Calculated properties

* KLaO2 (potassium lanthanum oxide) (R-3m, rhombohedral): r2SCAN meta-GGA electronic dielectric constant 3.47, lowest optical phonon frequency 90 cm^-1, highest phonon frequency at Γ with the non-analytical term correction 490 cm^-1, frequency of K vibrating in phase with its periodic images 127 cm^-1
* CsLiMoO4 (R3): r2SCAN meta-GGA electronic dielectric constant 2.59; vs experiment: CsLiMoO4 (cubic, point group -43m, F-43m): electronic permittivity 2.468 (single crystal, prism coupling with Sellmeier fit)
* TaRbOCl4 (C2, monoclinic): r2SCAN meta-GGA electronic dielectric constant 3.37
* K2NaAlF6 (potassium sodium aluminum fluoride) (Fm-3m, cubic): r2SCAN meta-GGA electronic dielectric constant 1.95, lowest optical phonon frequency 64 cm^-1, highest phonon frequency at Γ with the non-analytical term correction 666 cm^-1, inverse effective dielectric constant (1/ε_∞ − 1/ε_0) 0.350